Simulation summary

We ran rVV10 on C4H10Cl2N10Zn (C2/c) and found that its atomic volume is 10.8 Å3/atom. Experiment gives it a volume of 11.06 Å³/atom (120 K, diffraction).

When the hafnium tungsten oxide HfWO4 (I-4m2) is calculated with SevenNet-0 (machine-learned potential) (remark: doubtful: it relaxed to a cell whose proportions differ from the given one's by over 8%), the atomic volume is 14.1 Å3/atom.

When O2Se2Sr2Zr (I4/mmm) (on the lattice of Sr2ZrO2S2) is calculated with GGA-PBEsol, the strong-absorption edge at α = 10 × 10⁴ cm⁻¹ is 2.429 eV, the R at 589 nm is 25.12 %, the index of refraction n for 589 nm light is 2.967, the Im(ñ) at 589 nm is 0.338, the index of refraction n for 193 nm light is 2.409 and the Im(ñ) at 193 nm is 1.847.

When Sr2Pt3AuGa4 intermetallic (P-4m2) (+2% biaxial strain in the (001) plane, other dimensions held) is calculated with LAK, the computed bandgap energy is 0.00 eV.